[r2SCAN meta-GGA] Cr1 Pt6 Y1 in P4/mmm: average DOS within approximately ±0.4 eV of the Fermi level = 0.937 states/eV per atom, spin polarization P close to the Fermi level = 35.37 %, maximum local spin moment = 3.296 μB
[MS1] Al3 As2 Ga1 Sb2 in P3m1, (11-20) slab, 6.3 Å thick film: ionization potential = 5.29 eV
[MACE-MPA-0 (machine-learned potential)] Ge2 Ru4 Si1 Ti1 in Pmmm: polycrystalline shear wave velocity = 3.397 km s⁻¹, Debye temperature (elastic) = 474.5 K
[DFT-LDA] TiPt3, (100) film, about 8 Å thick, with Ir for the outermost Pt: average DOS within approximately ±0.2 eV of the Fermi level = 0.910 states/eV per atom
[DFT (PBEsol)] Mg3 P2 S9 Te10 Zn18 in Cm, long dopant–dopant distance (remark: doubtful: the k-mesh, or the interpolation on it, may be too coarse): defect–defect interaction energy (negative if attractive) = -0.002 eV
[DFT (PBEsol)] tetragonal Sr2FeMoO6 in I4/m, (100) slab, 11.0 Å thick film: net magnetization = 0.40 μB/atom
[DFT (PBEsol)] Co4PtNi15 in P4/mmm, Ga substituting for Co (site 1 of 2), 12.5% Ga: average DOS within approximately ±0.4 eV of the Fermi level = 1.351 states/eV per atom, spin polarization P close to the Fermi level = -63.43 %, total magnetization of the cell = 30.45 μB, maximum local spin moment = 1.774 μB
[r2SCAN meta-GGA] Ga2 Ti2 Y1 in I4/mmm: E_form = -0.53 eV atom⁻¹
[HISS] O4 Ti1 Zn2 in Fd-3m, Cd atom occupying a Zn lattice site, 1 of 8 replaced: theoretical largest energy gap near the Fermi level = 6.000 eV, theoretical energy separation between the highest filled and lowest empty states = 6.000 eV [observed: undoped O4 Ti1 Zn2 (cubic inverse spinel, Fd-3m): optical gap = 3.56 eV (direct Tauc plot, phase assigned within multiphase powder, diffuse reflectance Tauc plot)]
[DD-r2SCANH] Pb2SeTe in P2/m: theoretical energy separation between the highest filled and lowest empty states = 0.906 eV
[v2-sregTM] L12 NbRh3, Cu atom occupying a Rh lattice site, 16.7% Cu doping: average DOS within approximately ±0.4 eV of the Fermi level = 0.549 states/eV per atom
[SOGGA11] Co7Pd4Ni3 in P3m1, Zn substituting for Co (site 1 of 7), 14.3% Zn: average DOS within approximately ±0.4 eV of the Fermi level = 1.276 states/eV per atom, spin polarization P close to the Fermi level = -55.57 %, total magnetization of the cell = 13.01 μB, maximum local spin moment = 1.796 μB
[r2SCAN meta-GGA] tetragonal PbO, Ta atom occupying a Pb lattice site, 1 of 16 replaced: theoretical largest energy gap near the Fermi level = 1.199 eV, theoretical energy separation between the highest filled and lowest empty states = 0.000 eV [observed: undoped PbO (tetragonal alpha-PbO, P4/nmm): band gap = 1.9 eV (optical measurement)]
[r2SCAN meta-GGA] Ge1 Pd9 Zr2 in P4/mmm, neutral Ge on the Pd site (site 2 of 4), calculated in a cell of 24 atoms: mean outward relaxation of the nearest neighbours around the defect = 0.014 angstrom, maximum displacement of a host atom from its unrelaxed position = 0.083 angstrom
[DFT (PBEsol)] B1 Fe1 Sr1 in P4/nmm, (100) slab, 7.4 Å thick film: surface energy σ = 1.43 J/m²
[DFT (PBEsol)] NaCl-type TmS: theoretical Eg = 0.00 eV
[r2SCAN meta-GGA] MnCoGe in P-62m, (10-10) surface, 10.5 Å film: average DOS within approximately ±0.2 eV of the Fermi level = 0.285 states/eV per atom, spin polarization P close to the Fermi level = 33.73 %, maximum local spin moment = 3.979 μB
[HSE06 hybrid DFT] Cr1 Ir3 in Pmmn, neutral Ir vacancy (site 2 of 2), calculated in a cell of 32 atoms: average DOS within approximately ±0.4 eV of the Fermi level = 0.634 states/eV per atom
[HSE06 hybrid DFT] As2 Fe1 O6 Sr2 in C2/m, neutral O vacancy (3-fold site), calculated in a cell of 33 atoms: theoretical energy separation between the highest filled and lowest empty states = 2.415 eV, total magnetization of the cell = 12 μB, maximum local spin moment = 3.533 μB
[HSE06 hybrid DFT] r-TiAl2, Sb atom occupying an Al lattice site (next to 8 Al and 4 Ti), 1 of 16 replaced: average DOS within approximately ±0.4 eV of the Fermi level = 0.387 states/eV per atom
[WC] In3 O2 Sr9 in P-3: average DOS within approximately ±0.4 eV of the Fermi level = 0.803 states/eV per atom
[r2SCAN meta-GGA] B2 Mn2 Y1 in I4/mmm, neutral Mn vacancy, 25-atom host supercell, chemical potentials taken from the elemental phases: formation energy = 2.78 eV
[r2SCAN meta-GGA] As1 B5 N4 in Imm2, Si atom occupying a B lattice site (next to 4 N), 1 of 25 replaced: a-axis length = 2.746 angstrom, cell parameter along the b axis = 14.04 angstrom, unit cell dimension c = 3.834 angstrom, average nearest-neighbor distance at the 4-coordinate dopant site = 1.751 angstrom, relative change in volume per atom = 2.157 %
[DFT-LDA] Mo6 Nb1 Ti1 in Amm2: average DOS within approximately ±0.4 eV of the Fermi level = 0.637 states/eV per atom